Sr(VO)2(PO4)2·4H2O (Cc): theory against experiment

Volume: calculated: r2SCAN+U 9.46 Å³/atom | expt.: 9.52 Å³/atom (diffraction)